Simulation summary

Calculations on Cr$_{4}$MgMn$_{3}$O$_{12}$ (space group No. 204) with PBE+U yield a highest spin magnetic moment among all atomic sites of 3.960 μ_B.
With HSEsol, we obtain for FeLiO$_{4}$P (space group No. 43) (ferromagnetic) a highest spin magnetic moment among all atomic sites of 3.701 μ_B. When FeLiO4P (Pnma) is measured, the ordered moment is 4.09 μB (for Fe).
Calculations on Al$_{10}$Fe$_{2}$Lu (space group No. 63) with DFT (PBE) yield a highest spin magnetic moment among all atomic sites of 0.000 μ_B.
Calculations on a nanosheet of HfSe$_{2}$Te$_{2}$V with HSE03 yield a highest spin magnetic moment among all atomic sites of 1.849 μ_B.
With r2SCAN meta-GGA, we obtain for Co$_{2}$Cs$_{2}$O$_{5}$Rb$_{2}$ (space group No. 15) a highest spin magnetic moment among all atomic sites of 2.810 μ_B.
With r2SCAN+rVV10, we obtain for calcite-type CNiO$_{3}$ (ferromagnetic) a highest spin magnetic moment among all atomic sites of 1.705 μ_B. When CNiO3 (R-3c) is measured, the ordered moment is 1.9 μB (for Ni, at 4.5 K, by neutron diffraction, on a powder).
Calculations on AlAu$_{2}$Eu$_{2}$ (space group No. 127) with PBE+U yield a highest spin magnetic moment among all atomic sites of 6.760 μ_B.
Calculations on AgFeO2 (space group Cmcm) with r2SCAN+rVV10 yield a highest spin magnetic moment among all atomic sites of 3.889 μ_B.
Calculations on CoZnO2 (space group R-3m) (started as R-3m) with r2SCAN meta-GGA (remark: not the ground state) yield a highest spin magnetic moment among all atomic sites of 2.663 μ_B.
With r2SCAN meta-GGA, we obtain for Co$_{2}$F$_{2}$O$_{5}$Sr$_{3}$ (space group No. 139) a highest spin magnetic moment among all atomic sites of 2.790 μ_B.
Calculations on B$_{2}$CaNi$_{2}$O$_{7}$ (space group No. 167) with r2SCAN meta-GGA yield a highest spin magnetic moment among all atomic sites of 1.850 μ_B.
Calculations on Cl$_{2}$Ni (space group No. 164) (under 3 GPa pressure) with rev-vdW-DF2 yield a highest spin magnetic moment among all atomic sites of 1.410 μ_B and a ΔH relative to R$\bar{3}$m of -2.21 meV/atom. When Cl2Ni (R-3m) at ambient pressure is measured, the ordered moment is 2.11 μB (for Ni).
Calculations on O$_{6}$RuScSr$_{2}$ (space group No. 148) with DFT (PBE) yield a highest spin magnetic moment among all atomic sites of 1.906 μ_B. As measured, O6RuScSr2 (P21/c) has an ordered moment of 1.97 μB (for Ru, 3 K, neutron powder diffraction).
Calculations on Eu4Sn2Si3Ge (space group Amm2) with PBE+U yield a highest spin magnetic moment among all atomic sites of 6.730 μ_B.
Calculations on Pd3Ni4 (space group R3m) (spins alternating (11-20) planes) with DFT-LDA yield a highest spin magnetic moment among all atomic sites of 0.321 μ_B.
With r2SCAN meta-GGA, we obtain for MnO$_{14}$P$_{4}$V$_{2}$ (space group No. 2) a highest spin magnetic moment among all atomic sites of 4.640 μ_B.
With AM05, we obtain for Ni3TeO6 (space group R3) (remark: not the ground state) a highest spin magnetic moment among all atomic sites of 1.557 μ_B. In the lab, it shows an ordered moment of 2.03 μB (for Ni, neutron powder diffraction).
With r2SCAN meta-GGA, we obtain for NiO$_{4}$P (space group No. 152) a highest spin magnetic moment among all atomic sites of 2.019 μ_B.
With SCAN, we obtain for Li$_{2}$MnO$_{8}$V$_{3}$ (space group No. 186) a highest spin magnetic moment among all atomic sites of 4.175 μ_B.
With AM05+U, we obtain for F$_{4}$MnSr (space group No. 140) a highest spin magnetic moment among all atomic sites of 4.680 μ_B.
Calculations on HgMnSe$_{2}$ (space group No. 160) with DFT (PBEsol) (remark: not the ground state) yield a highest spin magnetic moment among all atomic sites of 4.306 μ_B.
Calculations on TaMo3S5Se3 (space group P3m1) (+2% biaxial strain in the (0001) plane) with r2SCAN+rVV10 (remark: doubtful) yield a highest spin magnetic moment among all atomic sites of 0.452 μ_B.
With PBE+U, we obtain for GdRu4In2Sn4 (space group I-42m) a highest spin magnetic moment among all atomic sites of 6.930 μ_B.
With DFT (PBE), we obtain for AlCu$_{2}$Mo (space group No. 216) (fixed NiCu$_{2}$Al cell) (remark: doubtful) a highest spin magnetic moment among all atomic sites of 0.695 μ_B.
Calculations on BaNi2B2O6 (space group I4/mcm) with r2SCAN meta-GGA yield a highest spin magnetic moment among all atomic sites of 1.670 μ_B.
With rev-vdW-DF2, we obtain for Cl$_{4}$FeNi (space group No. 12) (-1.6% uniaxial strain parallel to [010]) a highest spin magnetic moment among all atomic sites of 3.538 μ_B, a strain energy per atom of 1.357 meV/atom and an axial stress under uniaxial loading (tensile positive) of -1.157 GPa.
With DFT (PBE), we obtain for FeAs (space group Pnma) (on the lattice of FeP) a highest spin magnetic moment among all atomic sites of 0.615 μ_B. When FeAs (Pnma) is measured, the ordered moment is 0.5 μB (for Fe, taking the order as a simple spiral, at 4 K, by neutron diffraction, on a powder).
With DFT (PBEsol), we obtain for MnP-type FeP a highest spin magnetic moment among all atomic sites of 0.559 μ_B. When it is measured, the ordered moment is 0.41 μB (MnP type, for Fe, double-helix order).
With WC, we obtain for MgFe2O4 (space group I41/amd) a highest spin magnetic moment among all atomic sites of 3.864 μ_B. Measurements on MgFe2O4 (spinel, Fd-3m) find an ordered moment of 2.48 μB (for Fe, Fe3+ on octahedral B site, 14 mol% Mg on A sites, neutron diffraction).
With r2SCAN meta-GGA, we obtain for CsNa3V2F12 (space group P-4m2) a highest spin magnetic moment among all atomic sites of 0.960 μ_B.
With r2SCAN meta-GGA, we obtain for Ag$_{2}$Fe$_{3}$Na$_{4}$O$_{6}$ (space group No. 15) a highest spin magnetic moment among all atomic sites of 3.580 μ_B.
Calculations on C$_{4}$Co$_{13}$Zr$_{4}$ (space group No. 65) with DFT (PBE) yield a highest spin magnetic moment among all atomic sites of 0.830 μ_B.